DFT-PBE run on LaMn5P3 (Cmcm) finished: ΔE_f = -0.70 eV atom⁻¹
r2SCAN+D3(BJ) run on rhombohedral ordered AlP0.5As0.5 (R3m), -0.5% biaxial strain in the (0001) plane finished: V/N = 21.3 Å^3/atom
PBE+D3(BJ) run on rhombohedral ordered MoS1.5Se0.5 (R3m) finished: theoretical lowest direct bandgap = 1.328 eV
DFT-PBEsol run on bilayer iridate Sr3Ir2O7 (Ccce), +2% uniaxial strain along [100] finished: energy difference ΔE with respect to the unstrained lattice = 1.665 meV atom⁻¹, longitudinal stress in uniaxial tension (+) or compression (−) = 2.134 GPa
r2SCAN+D3(BJ) run on gamma-gallium monoselenide, +1.2% biaxial strain in the (0001) plane finished: electron effective mass m* = 0.13 mₑ; vs observed: unstrained GaSe (phase not stated): electron mass = 1.6 m_e (along c)
PBE+D3(BJ) run on B2 caesium bromide, at 2 GPa finished: V/N = 35.8 Å^3/atom
DFT-r2SCAN run on orthorhombic In2Ga2P3Sb (Amm2), -0.8% uniaxial strain along [100] finished: energy difference ΔE with respect to the unstrained lattice = 0.491 meV atom⁻¹, longitudinal stress in uniaxial tension (+) or compression (−) = -0.793 GPa
DFT-PBE run on θ-aluminum(III) oxide, +1% biaxial strain in the (001) plane finished: V/N = 9.8 Å^3/atom; vs observed: unstrained Al2O3 (C2/m): volume = 9.37 Å³/atom (diffraction)